marcasite-type OsSb₂
functional: optB86b-vdW
heat of formation: 0.02 eV/atom
expt.: formation enthalpy -22.2 kJ/mol (powder, high-temperature direct synthesis calorimetry)

BaRh (space group R3̄m, no. 166)
functional: r2SCAN with spin–orbit coupling
magnetocrystalline anisotropy energy per unit volume: 1.70 MJ/m³
anisotropy energy E_ani: 0.75 meV per magnetic atom

Ba4AsS2 (space group Cmcm)
functional: r2SCAN+rVV10
energy above the convex hull: 62 meV/atom

Sr5In2Ga (space group Pbam)
functional: DFT-r2SCAN
magnitude of e²qQ/h at the Ga site: 23.5 MHz
frequency of the uppermost Ga NQR line: 12.8 MHz

Sr₈AgIn₂ (space group C2/m, no. 12)
functional: DFT-r2SCAN
density of states at the Fermi level: 0.52 per eV per atom

ZnCr₂Se₂S₂ (space group F4̄3m, no. 216)
functional: r2SCAN with spin–orbit coupling
magnetocrystalline anisotropy energy per unit volume: -0.0046 MJ/m³
anisotropy energy E_ani: -0.0019 meV per magnetic atom

Ni3RuIr3 (space group P63/m)
functional: DFT-r2SCAN
Vzz(Ni): 0.24 ×10²¹ V/m²
asymmetry parameter η of the Ni EFG tensor: 0.73
magnitude of e²qQ/h at the Ni site: 0.936 MHz
frequency of the uppermost Ni NQR line: 0.508 MHz

Y3PtAl3Sn2 (space group P-62m)
functional: DFT-r2SCAN
asymmetry parameter η of the Y EFG tensor: 0.28
Vzz(Pt): -1.71 ×10²¹ V/m²
asymmetry parameter η of the Pt EFG tensor: 0.00

Ag₂GeS₃ (space group Cmc2₁, no. 36), on the r2SCAN structure
functional: G₀W₀@r2SCAN
calculated energy gap: 1.89 eV
expt.: band gap 1.98 eV (optical absorption edge)

LiPb₂CeSe₄ (space group P2/m, no. 10)
functional: r2SCAN+rVV10
Vzz(Li): 0.017 ×10²¹ V/m²
asymmetry parameter η of the Li EFG tensor: 0.63
magnitude of e²qQ/h at the Li site: 0.016 MHz
frequency of the uppermost Li NQR line: 0.009 MHz

TiMnRh₂ (space group P4/mmm, no. 123)
functional: r2SCAN with spin–orbit coupling
orbital magnetic moment of manganese with spins along c: 0.012 μB
orbital magnetic moment of rhodium with spins along c: 0.023 μB
local orbital moment on Mn for spin quantisation along the a axis: 0.015 μB
local orbital moment on Rh for spin quantisation along the a axis: 0.023 μB

ordered CuGa₀.₅Al₀.₅O₂ (space group P3̄m1, no. 164)
functional: r2SCAN with spin–orbit coupling
intrinsic σ/τ along the a axis at 900 K: 0.00051 ×10¹⁸ per Ω m s
undoped conductivity σ along lattice vector c divided by scattering time τ at 900 K: 0.00058 ×10¹⁸ per Ω m s

SiN₁.₃₃₃ glass, Se_Si, mean over sites
functional: DFT-HSE06
remark: this method missed its lab check in oxides; a learned potential made the glass; only 3 of 6 sites gave a value
+2 → +1 charge transition level above the valence band top, atoms fixed in the relaxed structure of charge state +2: 2.53 eV
vertical charge transition level below the CBM, charge +2 to +1: 1.73 eV

Cs₂(N₃)Br (space group P4/mbm, no. 127), mobile electrons
functional: HSE06 with spin–orbit coupling
thermoelectric power at 300 K and a carrier density of 1e+18 cm⁻³: -451 uV/K
thermoelectric power at 300 K and a carrier density of 1e+19 cm⁻³: -258 uV/K
thermoelectric power at 300 K and a carrier density of 1e+20 cm⁻³: -116 uV/K
thermoelectric power at 300 K and a carrier density of 1e+21 cm⁻³: -36 uV/K

LiOsO3 (space group R-3c)
functional: DFT-r2SCAN
Vzz(Os): 2.99 ×10²¹ V/m²
asymmetry parameter η of the Os EFG tensor: 0.00

FePd₃Au₂ (space group Cmmm, no. 65)
functional: r2SCAN with spin–orbit coupling
local orbital moment on Fe for spin quantisation along the a axis: 0.059 μB
orbital moment μL of Fe for b-axis magnetisation: 0.055 μB